{"formula": "cubic perovskite PbZrO3", "case": "Pmmm initial structure", "xc": "PBE", "formation enthalpy [eV/atom]": -2.44}
{"formula": "orthorhombic BaPbZr2O6", "sg": "Pmm2", "xc": "LDA", "formation enthalpy [eV/atom]": -3.26}
{"formula": "cubic BaSrHf2O6", "sg": "Fm-3m", "xc": "PBEsol", "calculated band gap [eV]": 3.59}
{"formula": "hexagonal Ga2Se3", "sg": "P61", "case": "lattice parameters set to In2Se3 values", "xc": "PBEsol", "⟨dNN⟩ [Å]": 2.427, "mean distance between the Ga site and its first-shell neighbors [Å]": 2.549}
{"formula": "trigonal Ga3AlN4", "sg": "P3m1", "case": "applied [0001]–[1-100] shear of +2.4%", "xc": "PBEsol", "strain energy per atom [meV per atom]": 1.896, "shear stress σs [GPa]": 2.268}
{"formula": "Cd4SeTe3", "sg": "Cm", "xc": "PBE", "volume [A^3/atom]": 34.6}
{"formula": "orthorhombic ZrO2", "sg": "Pca21", "case": "biaxial ε∥ = -1%, (100) plane", "lab value": "unstrained ZrO2 (monoclinic, P21/c): highest zone-centre phonon 757 cm⁻¹ (highest Raman-active mode, Raman spectroscopy)", "xc": "PBEsol", "remark": "without LO-TO splitting", "highest phonon wavenumber at q = 0 (without LO–TO splitting) [1/cm]": 723}
{"formula": "rhombohedral Zn5S4Se", "sg": "R3m", "xc": "PBE", "conduction-band effective mass [m₀]": 0.15}
{"formula": "monoclinic Mg4Se3Te", "sg": "Cm", "xc": "PBEsol", "conduction-band effective mass [m₀]": 0.19}
{"formula": "HfTiO4", "sg": "I41/amd", "lab value": "HfTiO4 (orthorhombic, Pbcn): optical gap 3.42 eV (film, annealed, indirect allowed transition, XPS Hf:Ti 0.38:0.62, optical absorption)", "xc": "PBE0", "calculated band gap [eV]": 5.98}
{"formula": "trigonal SnReS3Se", "sg": "P3m1", "case": "under 1.5 GPa pressure", "xc": "HSEsol", "net spin moment [Bohr magnetons per atom]": 0.50}
{"formula": "willemite-II Si3N4", "sg": "I-43d", "case": "under 6 GPa pressure", "lab value": "Si3N4 (P63/m) at ambient pressure: volume 10.39 Å³/atom (200 K, diffraction)", "xc": "vdW-DF-cx", "volume [A^3/atom]": 9.5}
{"formula": "NaCl-type SrTe", "case": "uniaxial ε_[001] = +2.4%, ε⊥ = 0", "xc": "rSCAN", "strain energy per atom [meV per atom]": 4.723, "uniaxial stress σ (positive in tension) [GPa]": 1.691}
{"formula": "trigonal MnPdTe2", "sg": "P-3m1", "case": "uniaxial strain ε = -1.5% along [0001]", "xc": "PBEsol", "cell parameter a [Å]": 4.153, "length of lattice vector c [Å]": 5.607, "mass per unit volume [g cm⁻³]": 8.260, "⟨dNN⟩ [Å]": 2.770, "smallest first-neighbour distance of manganese [Å]": 2.763, "longest Mn–X distance (X = first-shell neighbor) [Å]": 2.803}
{"formula": "tetragonal Sc4AlN5", "sg": "I4/mmm", "case": "uniaxial ε_[100] = +2%, ε⊥ = 0", "xc": "PBE", "remark": "doubtful: the gap is so narrow that the bands may be crossed or inverted", "calculated band gap [eV]": 0.06}
{"formula": "tetragonal Ba2CoS2Br2", "sg": "I4/mmm", "case": "ferromagnetic (001) planes stacked antiferromagnetically", "xc": "PBE", "cell parameter a [Å]": 4.746, "length of lattice vector c [Å]": 17.41, "mass per unit volume [g cm⁻³]": 4.720, "⟨dNN⟩ [Å]": 2.821}